First-principles data

r²SCAN run on orthorhombic RhIrPb2N2 in Pmmm finished: volume = 18.8 Å³/atom
GGA-PBEsol run on Co2FeZn in P4/mmm finished: volume = 11.1 Å³/atom
GGA-PBEsol run on tetragonal ordered MgS0.5Se0.5 in I4_1/amd, at 2 GPa finished: volume = 18.3 Å³/atom
PET-OMAD-S (machine-learned potential) run on SrAgP in P63/mmc finished: volume = 22.5 Å³/atom [measured: volume = 23.09 Å³/atom (diffraction)]